Calculated properties

crystal & symmetry & system & lab value & method & calculated band gap [eV] \\
\hline
trigonal GaAl$_2$N$_3$ & P3m1 & - & GaAl2N3 (alloy, P63mc): band gap = 4.87 eV (film, optical transmittance and reflectance) & DFT-PBEsol & 2.95 \\
NaLiY2Se4 & C2/m & (010) surface, 4.1 Å film & - & HSE06@PBE & 3.80 \\
ilmenite-type magnesium metastannate(11-20) & R-3 & slab thickness = 10.7 Å & MgSnO3 (phase not stated): optical gap = 3.38 eV (film, direct allowed, spray-deposited from 1:1 Mg:Sn solution, annealed at 500 C, Tauc plot) & r²SCAN+D3(BJ)-ATM & 1.98 \\
trigonal Ga$_2$AlAsSb$_2$(11-20) & P3m1 & slab thickness = 8.5 Å & - & DFT-PBEsol & 0.70 \\
W2Se3S & Cm & - & - & optB86b-vdW & 0.82 \\
monoclinic ordered Ge$_{0.75}$Si$_{0.25}$O$_2$ & C2 & - & - & PBE0@PBE & 6.27 \\
monoclinic Ti$_2$WSi$_3$Ge$_3$ & C2 & - & - & PBEsol+SOC & 0.00 \\
NiFe & Pmmn & (100) surface, 3.8 Å film & - & DFT (LDA) & 0.00 \\